First-principles data

At the r2SCAN-L level, BeZn3Se4 [P-43m] shows a volume of 21.4 Å³/atom.
According to DFT-LDA, Hf2N [I4_1/amd] has a density of states within about 0.2 eV of the Fermi energy of 0.429 states/eV per atom.
According to DFT (PBEsol), OsSeTe [Pmn2_1] has a lowest ω_opt(Γ) (< 0 if imaginary) of 98.12 cm⁻¹.
According to TM, Ti3Ir2NiAl3 [P-62m] has a volume of 14.6 Å³/atom.
At the WC level, GeN2Nb4Si [P-6m2] shows a density of states within about 0.2 eV of the Fermi energy of 0.479 states/eV per atom.
At the r2SCAN meta-GGA level, NbO6Pb2Y [C2/m] shows a computed direct gap E_g,dir of 2.628 eV.
According to SevenNet-l3i5 (machine-learned potential), Co3Cr2MoTa6 [Immm] (remark: without LO-TO splitting) has an ω_max(Γ) of 221 cm⁻¹.
According to HSE06 hybrid DFT, Be2Hg2S5Zn [I-4m2] (-1.2% uniaxial strain along [110]) has a computed direct gap E_g,dir of 2.050 eV.
At the HSE06 hybrid DFT level, AgLaSe3Sr [Cmcm] shows a computed direct gap E_g,dir of 2.582 eV and a hole effective mass (harmonic mean over directions) of 0.669 m₀.
At the rigid-ion Morse (force field) level, Sc2SiO5 [Cmc21] (remark: without LO-TO splitting) shows an ω_max(Γ) of 941 cm⁻¹.
According to r2SCAN-L, AsCuSeSi [R3m] has a density of states within about 0.2 eV of the Fermi energy of 0.081 states/eV per atom.
At the HSE06 hybrid DFT level, HgSSe4Zn4 [R3m] (-0.5% biaxial strain in the (10-10) plane) shows a volume of 23.5 Å³/atom.
According to EAM (force field), AlPt3 [Fm-3m] has a lowest ω_opt(Γ) (< 0 if imaginary) of 91.53 cm⁻¹.
According to HSE06 hybrid DFT, CuInO3SSr2 [P4/nmm] (+1.6% biaxial strain in the (001) plane) has a lattice constant a of 4.157 angstrom, a unit-cell edge length c of 15.31 angstrom, a crystal density of 5.442 g/cc, a ⟨d_NN⟩ of 2.272 angstrom, a minimum distance from In to its nearest neighbors of 2.076 angstrom and a longest In bond length in the first coordination shell of 2.107 angstrom. In experiments on unstrained CuInO3SSr2 (P4/nmm), a = 4.092 Å (powder XRD).
According to HSE12s, Pt3SiY2 [R-3m] (on the lattice of Y2Rh3Si) has a computed bandgap of 0.00 eV.
At the HSE06 hybrid DFT level, Cd4S2SeTe [I-4m2] shows a density of states within about 0.4 eV of the Fermi energy of 0.115 states/eV per atom and a highest phonon frequency at q = 0 for the cell used in the calculation of 251.8 cm⁻¹.
At the r2SCAN meta-GGA level, MgNa2Se4Zr [P2/m] (+1% biaxial strain in the (010) plane, other dimensions held) (remark: without LO-TO splitting) shows an ω_max(Γ) of 271 cm⁻¹.
According to mBEEF, Mn4ScTi [F-43m] (-3% biaxial strain in the (111) plane, other dimensions held) (remark: doubtful) has a net magnetic moment μ of 0.44 Bohr magnetons per atom.
At the rigid-ion Morse (force field) level, SrCaO2 [P4/mmm] (at 4 GPa) shows a lowest ω_opt(Γ) (< 0 if imaginary) of 122.8 cm⁻¹.
At the HSE06 hybrid DFT level, Tl2HgSiSe4 [I-42m] (+1.2% shear strain between [110] and [001]) (remark: without LO-TO splitting) shows an ω_max(Γ) of 408 cm⁻¹.
According to DFT (PBEsol), InPS [P2_1/m] has a formation enthalpy of -0.30 eV/atom.
According to DFT (PBEsol), Au3Ta [Pmmm] has a density of states within about 0.2 eV of the Fermi energy of 0.564 states/eV per atom, an average electron speed at the Fermi level of 5.297 10⁵ m/s, a polarization-averaged intraband plasma energy of 5.623 eV, a product of resistivity and electron mean free path, averaged over directions of 10.43 10⁻¹⁶ Ω m² and an energy per atom referenced to the P4/mmm structure of 58.44 meV atom⁻¹.
At the DFT-LDA level, Ru2SnTi [Fm-3m] (on the lattice of ZrRu2Sn) shows a density of states within about 0.2 eV of the Fermi energy of 0.205 states/eV per atom and an average electron speed at the Fermi level of 1.993 10⁵ m/s.
According to r2SCAN meta-GGA, CaCu5Si [P4/mmm] has a density of states within about 0.2 eV of the Fermi energy of 0.248 states/eV per atom.
According to DFT (PBEsol), GaHfRhRu [F-43m] (+4.5% biaxial strain in the (001) plane, other dimensions held) has a lowest ω_opt(Γ) (< 0 if imaginary) of 136.7 cm⁻¹.
According to DFT (PBEsol), Fe2MnPd3 [P4/mmm] (remark: not the ground state) has a S-wave velocity of the polycrystalline material of 2.838 km s⁻¹ and a Θ_D (elastic) of 396.5 K.
At the mBEEF level, NbTi2 [Fd-3m] shows a density of states within about 0.2 eV of the Fermi energy of 1.293 states/eV per atom, a spin polarization near the Fermi level of -2.48 % and a highest spin moment of any atom of 0.776 μB.
According to r2SCAN meta-GGA, ordered Hf0.5Zr0.5Cu [P4mm] (on the lattice of HfZrAg2) has a bulk resistivity at room temperature of 34.0 micro-ohm cm.
According to DFT (PBEsol), CdGe2O8Zn3 [R-3m] (on the lattice of CdZn3Sn2O8) has a computed direct gap E_g,dir of 0.535 eV.
According to r2SCAN meta-GGA, ordered Y2In0.5Al0.5 [P-6m2] (remark: without LO-TO splitting) has an ω_max(Γ) of 234 cm⁻¹.
According to PET-OMat-S (machine-learned potential), ordered SrSe0.8Te0.2 [Immm] (+1.2% uniaxial strain along [001]) has a volume of 32.8 Å³/atom.
At the HSE06 hybrid DFT level, PdPtSn2 [Pmn2_1] shows a density of states within about 0.4 eV of the Fermi energy of 0.226 states/eV per atom, a polycrystalline shear modulus in the Voigt-Reuss-Hill approximation of 45.40 GPa, a Hill Young's modulus E_H of 120.6 GPa, a highest phonon frequency at q = 0 for the cell used in the calculation of 193.6 cm⁻¹, an E_mix (ref. PdSn and PtSn, both Pnma) of -12.90 meV atom⁻¹ and a Poisson's ratio (Voigt–Reuss–Hill average) of 0.328.